PBEsol gives CoSn (space group P2₁3, #198) a theoretical band gap of 0.00 eV. When CoSn (P6/mmm) is measured, the band gap is 0 eV (metallic, no gap). HSE06 predicts that magnesium hafnate (space group R3̄, #148) has a theoretical band gap of 6.76 eV. r2SCAN+rVV10 gives Bi2Sn3Te6 (space group R-3m) (remark: without spin-orbit coupling) a theoretical band gap of 0.46 eV. HSE06 gives K2Ti2O5 (space group C2/m) a theoretical band gap of 5.05 eV. HSE06 gives ZrAuIn (space group F-43m) a theoretical band gap of 0.68 eV. HSE06 gives Sr₄N₂IBr (space group R3̄m, #166) a theoretical band gap of 2.80 eV. r²SCAN predicts that CaF2-type iron disilicide has a theoretical band gap of 0.00 eV. When FeSi2 (Cmce) is measured, the band gap is 0.88 eV (thermal gap extrapolated to 0 K, intrinsic resistivity). HSE06 predicts that 24R-SiC (space group R3m) has a theoretical band gap of 2.61 eV. As measured, it has a band gap of 2.73 eV (24R, indirect, exciton energy gap, free-exciton binding energy not added, low temperature, optical absorption and luminescence). r2SCAN+U gives CaCrO(PO₄) (space group C2/c, #15) a theoretical band gap of 2.29 eV. r²SCAN predicts that Pt2Si3 (space group P63/mmc) has a theoretical band gap of 0.00 eV. HSE06 gives barium disulfide (space group C2/c, #15) a theoretical band gap of 2.71 eV. Measurements on BaS2 (C2/c) find a band gap of 2.72 eV (nanostructure, diffuse reflectance). DD-r2SCANH predicts that S (space group Pbcn) has a theoretical band gap of 4.02 eV. In experiments on S (Fddd), the band gap is 2.6 eV (300 K). HSE06 gives Al2GeO5 (space group Cmcm) a theoretical band gap of 6.02 eV. HSE06 predicts that Sr₃Cu₂Sc₂O₅S₂ (space group I4/mmm, #139) has a theoretical band gap of 3.10 eV. In the lab, it shows a band gap of 3.3 eV (polycrystal, 295 K, diffuse reflectance). HSE06 gives Na2Al2TeS3 (space group Fmm2) a theoretical band gap of 3.62 eV. HSE06 predicts that Li₄B₂O₅ (space group C2/c, #15) has a theoretical band gap of 6.82 eV. HSE06 gives YSb₃S₆ (space group P2₁/m, #11) a theoretical band gap of 1.59 eV. HSE06 predicts that BaNdEuNbO₆ (space group P1̄, #2) (remark: 4f levels left out) has a theoretical band gap of 1.68 eV. r²SCAN gives LiCa₂Si₂ (space group C2/m, #12) a theoretical band gap of 0.00 eV. HSE06 predicts that stannite-type copper zinc silicon sulfide has a theoretical band gap of 2.55 eV. Experimentally, Cu2ZnSiS4 (α, orthorhombic) has a band gap of 3.04 eV. HSE06 gives Ag₂GaAlSe₄ (space group I4̄, #82) a theoretical band gap of 1.84 eV. r²SCAN predicts that LiAsTeO₆ (space group P3̄1c, #163) has a theoretical band gap of 3.49 eV. HSE06 predicts that CdMnS₂ (space group P3m1, #156) has a theoretical band gap of 2.84 eV. Measurements on Mn0.5Cd0.5S (alloy) find an optical gap of 2.24 eV (powder, direct-gap plot, (αhν)^2, diffuse reflectance Tauc plot). r²SCAN gives ZnSn(BO3)2 (space group R-3) a theoretical band gap of 3.90 eV. r2SCANh predicts that wurtzite lithium bromide has a theoretical band gap of 6.26 eV. When LiBr (NaCl structure, Fm-3m) is measured, the band gap is 7.6 eV. HSE06 predicts that BaZrTe₃ (space group Pnma, #62) has a theoretical band gap of 0.31 eV. HSE06 gives Li₂S₂O₇ (space group Pnma, #62) a theoretical band gap of 7.86 eV. r2SCAN+rVV10 gives AcBi₃S₆ (space group P2₁/m, #11) a theoretical band gap of 1.53 eV. r²SCAN gives LaAuSn₂ (space group P4/nmm, #129) a theoretical band gap of 0.00 eV. HSE06 gives AuGaI₄ (space group P2/c, #13) a theoretical band gap of 2.59 eV. HSE06 gives zinc hexafluorostannate (space group R3̄, #148) a theoretical band gap of 6.40 eV. HSE06 gives NaPr2RuO6 (space group P21/c) (remark: 4f levels left out) a theoretical band gap of 2.75 eV.